Calculated properties

PBEsol+U gives NiCrLa2O6 in No. 148 a net moment of 0.40 μB per atom.
GGA-PBE predicts that AlGaTi2 in No. 123 (+1.5% biaxial strain in the (001) plane) has a lowest optical phonon at the zone centre (negative if imaginary) of 151.8 cm⁻¹.
GGA-PBEsol predicts that Zn3Mg2O5 in No. 44 (-1% biaxial strain in the (010) plane) has a longest distance from Zn to its first shell of neighbours of 1.977 Å and a strain normal to the (010) plane of 0.953 %.
r²SCAN predicts that PbNi4BaSi2 in No. 187 has a density of states within about 0.2 eV of the Fermi level of 0.661 states/eV per atom.
r²SCAN gives anatase TiO2 in No. 141 (+2% biaxial strain in the (001) plane) an energy relative to the unstrained cell of 8.597 meV/atom and a mean in-plane stress, positive in tension of 6.088 GPa.
HSE gives KAlTi2O6 in P4/mmm (on the lattice of KScTi2O6) a computed band gap of 2.18 eV.
MACE-MPA-0+D3(BJ) (machine-learned potential) gives delafossite AgTaN2 in R-3m a lowest optical phonon at the zone centre (negative if imaginary) of -73.53 cm⁻¹.
GGA-PBEsol gives Li4NH in No. 88 (+2% biaxial strain in the (100) plane) a mean electron mass of 0.47 electron masses.
CHGNet 0.3.0 (machine-learned potential) gives InCa3 in No. 225 a lowest optical phonon at the zone centre (negative if imaginary) of 80.18 cm⁻¹.
LAK predicts that IrRu3 in No. 25 (remark: doubtful: it includes the strain energy of another functional's geometry) has an energy of formation of -0.06 eV per atom.
r²SCAN gives AlGaN2 in No. 156 (P3m1 order with 17% unlike pairs) (remark: doubtful: it includes the strain energy of another functional's geometry) an energy relative to the P3m1 order with 33% unlike pairs of 0.013 meV/atom.
GGA-PBEsol predicts that AlInSb2 in No. 160 has a computed band gap of 0.40 eV.
PET-OMat-S (machine-learned potential) predicts that Al3AsP2 in No. 156 has a shear modulus (Hill average) of 44.13 GPa, a Young's modulus (Hill average) of 111.1 GPa, an elastic constant C11 of 143.6 GPa, an elastic constant C12 of 47.72 GPa, an elastic constant C13 of 38.39 GPa and an elastic constant C33 of 153.5 GPa.
LAK predicts that FeNi in No. 221 (at 2.5 GPa) has a density of states within about 0.2 eV of the Fermi level of 1.414 states/eV per atom, a spin polarisation near the Fermi level of -79.72 % and a largest spin moment on one atom of 3.222 μB. Measurements on Fe0.5Ni0.5 (alloy, Fm-3m) at ambient pressure find an ordered moment of 2.6 μB (for Fe, neutron diffraction and magnetometry).
r²SCAN gives La in No. 229 (at 2 GPa) a computed band gap of 0.00 eV. Experiment gives La (γ, Im-3m) at ambient pressure a band gap of 0 eV (metallic, no gap).
GGA-PBEsol gives WHfCo2O8 in No. 38 (remark: not the ground state; doubtful: it includes the strain energy of another functional's geometry) an energy of formation of -1.70 eV per atom.
PBE+U gives FeLi5Ge2O8 in No. 5 a lattice constant a of 7.585 Å, a lattice constant b of 7.619 Å, a lattice constant c of 6.404 Å and a β of the conventional cell of 90.20 °.
HSE06@PBE gives NbTaLi2O6 in No. 83 (at 20 GPa) a computed band gap of 4.01 eV.
GGA-PBEsol gives HfBi2BaO6 in No. 155 a density of 8.337 g/cm³, a mean distance to the nearest neighbour of 2.145 Å, a lattice constant a of 6.166 Å, a lattice constant c of 15.06 Å and a mean distance from the Bi site to its 6 nearest neighbours of 2.352 Å.
r²SCAN gives bcc Fe in No. 229 a density of states within about 0.2 eV of the Fermi level of 0.751 states/eV per atom, a mean Fermi velocity of 4.414 10⁵ m/s, a spin polarisation near the Fermi level of -67.75 %, a largest spin moment on one atom of 2.698 μB, a Drude plasma energy (mean over directions) of 6.944 eV and a resistivity times mean free path, ρλ (mean over directions) of 6.599 10⁻¹⁶ Ω m². As measured, Fe (Im-3m) has an ordered moment of 2.18 μB (for Fe, spin moment, 3d plus 4s, neutron diffraction) and a plasma energy of 4.1 eV.
r²SCAN predicts that ZnMgO2 in No. 8 (+4.5% uniaxial strain along [001]) has a hole mass (harmonic mean over directions) of 0.976 m_e.
PBE+D3(BJ) gives MgSn3Cd2O6 in P4mm a hole mass (harmonic mean over directions) of 0.916 m_e.
GGA-PBEsol predicts that Al2CS in No. 160 has a hole mass (harmonic mean over directions) of 0.483 m_e, a shear modulus (Hill average) of 59.65 GPa, a Young's modulus (Hill average) of 148.6 GPa, an elastic constant C11 of 224.0 GPa and an elastic constant C12 of 66.57 GPa.
CHGNet 0.3.0 (machine-learned potential) predicts that InCr2LiF8 in No. 97 (-2.4% biaxial strain in the (001) plane) has a volume of 12.0 Å³ per atom.
r²SCAN predicts that CrF2 in No. 14 (+2.25% uniaxial strain along [100]) (remark: doubtful) has a mean electron mass of 2.49 electron masses.
GGA-PBEsol predicts that AlGaIn2O4 in No. 162 has a volume of 12.2 Å³ per atom.
MACE-MPA-0 (machine-learned potential) gives ZrHf7N8 in No. 187 (remark: without LO-TO splitting) a top optical phonon of 587 cm⁻¹.
GGA-PBE gives cubic TiBaO3 a density of 5.919 g/cm³, a mean distance to the nearest neighbour of 2.182 Å, a lattice constant a of 4.029 Å and a mean distance from the Ba site to its 12 nearest neighbours of 2.849 Å. As measured, it has a density of 6.017 g/cm³ (cubic, above 393 K) and a = 4.012 Å (cubic perovskite, cubic phase, stable above 393 K).
PBE+D3(BJ) predicts that Al2Ga5InSe8 in No. 156 (-1.5% biaxial strain in the (0001) plane) has a hole mass (harmonic mean over directions) of 0.333 m_e, an energy relative to the unstrained cell of 4.014 meV/atom and a mean in-plane stress, positive in tension of -1.697 GPa.
GGA-PBEsol gives ZnTe in P6422 a volume of 25.2 Å³ per atom. In the lab, ZnTe (F-43m) shows a volume of 28.22 Å³/atom (diffraction).
GGA-PBEsol gives GaInN2 in No. 115 a volume of 13.3 Å³ per atom.
GGA-PBE predicts that rorisite (CaFCl) in No. 129 has a density of 2.956 g/cm³, a mean distance to the nearest neighbour of 2.578 Å, a lattice constant a of 3.914 Å, a lattice constant c of 6.932 Å and a mean distance from the Ca site to its 4 nearest neighbours of 2.375 Å. As measured, CaFCl (P4/nmm) has a = 3.894, c = 6.818 Å.